When C₂₀H₈N₂S₄ (P2₁, no. 4) is calculated with HSE06+D3(BJ), the computed band gap is 2.52 eV.
We ran PET-MAD-S 1.6 (machine-learned potential) on ScSe₄Tl₂Y (P1̄, no. 2) (ordered P2/m structure) and found that its volume is 27.7 Å³ per atom.
Measurements on unstrained Cu2GeS4Zn (Pmn21) find a smallest direct gap of 2.38 eV (300 K, electrolyte electroreflectance). We ran HSEsol on wurtzite-stannite Cu₂GeS₄Zn (under uniaxial strain of +0.8% in the [010] direction) and found that its computed smallest direct gap is 1.743 eV.
When In₆MoO₁₂ (R3̄, no. 148) is calculated with PET-OMat-S (machine-learned potential) (remark: without LO-TO splitting), the top optical phonon is 740 cm⁻¹.
When MgO₁₂V₅ (C2, no. 5) (under uniaxial strain of -1% in the [100] direction) is calculated with HSE06, the net moment is 0.17 μB per atom.
When Ni₂Pd (P3̄m1, no. 164) (biaxial ε_∥ = +0.75%, (0001) plane) is calculated with rMS-RPBEl, the density of states within about 0.2 eV of the Fermi level is 1.196 states/eV per atom, the mean Fermi velocity is 3.097 10⁵ m/s, the spin polarisation near the Fermi level is -71.54 % and the largest spin moment on one atom is 0.833 μB.
When Cu₇Pt₅ (Cm, no. 8) is calculated with PBEsol, the mean distance from the Cu site to its 12 nearest neighbours is 2.621 Å.
We ran r²SCAN+rVV10 on B₄Cr₂InMo (Pmmm, no. 47) and found that its energy of formation is -0.22 eV per atom.
When AsMnMo (P4/nmm, no. 129) (under uniaxial strain of +1.5% in the [100] direction) is calculated with EV93, the net moment is 0.00 μB per atom.
When RhPdP (P4/nmm) is calculated with r2SCAN, the density is 9.242 g/cm³, the mean distance to the nearest neighbour is 2.283 Å, the lattice constant a is 3.817 Å, the lattice constant c is 5.927 Å and the mean distance from the P site to its 5 nearest neighbours is 2.326 Å.
We ran PBEsol on Cu₂HfSe₃ (C2/m, no. 12) and found that its energy of formation is -0.73 eV per atom.
When AsF₃Ge₃O₄ (P1, no. 1) is calculated with PBEsol, the computed smallest direct gap is 3.582 eV.
We ran PET-OMat-S (machine-learned potential) on Au₃Pd₄Ta₂ (C2/m, no. 12) and found that its energy of formation is -0.35 eV per atom.
We ran PBEsol on Al₂Mo₄Nb₃ (P3̄m1, no. 164) (under uniaxial strain of -3% in the [11̄00] direction) and found that its volume is 15.9 Å³ per atom.
When AlBGa₂P₃Sb (P3m1, no. 156) is calculated with r²SCAN-L, the density of states within about 0.2 eV of the Fermi level is 0.131 states/eV per atom.
When Br₆CsI (P1̄, no. 2) (relaxed from P1) is calculated with HSE06 (remark: doubtful: it relaxed to a cell whose proportions differ from the given one's by over 8%), the energy of formation is -0.62 eV per atom.
We ran PBEsol on Al₂Co₃Ti₃ (R32, no. 155) and found that its density of states within about 0.2 eV of the Fermi level is 0.943 states/eV per atom.
When Ge₂SSe₃Sn₂ (Cmmm, no. 65) is calculated with HSE06, the computed band gap is 0.00 eV.
We ran vdW-DF3-opt1 on LiSbSe₂ (R3̄m, no. 166) and found that its mean electron mass is 0.18 electron masses.
Measurements on CdO3Ti (Pnma) find a shear modulus of 98 GPa (perovskite, isotropic aggregate value), a longitudinal speed of sound of 7.22 km/s (perovskite structure, polycrystal, bulk density 6.331 g/cm3) and a transverse speed of sound of 3.99 km/s (perovskite, isotropic aggregate). We ran PBEsol on orthorhombic CdO₃Ti (Pnma, no. 62) and found that its shear modulus (Hill average) is 91.28 GPa, its Young's modulus (Hill average) is 238.6 GPa, its Poisson's ratio (Hill average) is 0.307, its longitudinal speed of sound in a polycrystal is 7.178 km/s and its transverse speed of sound in a polycrystal is 3.788 km/s.
We ran PBEsol on AlGe₂Ni₇ (I4/mmm, no. 139) (biaxial ε_∥ = +1.5%, (001) plane) and found that its volume is 12.3 Å³ per atom.
When Cu₄GaZr (F4̄3m, no. 216) is calculated with LDA, the density of states within about 0.2 eV of the Fermi level is 0.630 states/eV per atom.
In the lab, F3NiTl (6H, P63/mmc) shows a saturation moment per atom of 0.084 μB (77 K). We ran MS1 on cubic perovskite F₃NiTl and found that its net moment is 0.00 μB per atom.
We ran rev-vdW-DF2 on Al₄CCl₆O (R3m, no. 160) and found that its mean electron mass is 1.47 electron masses.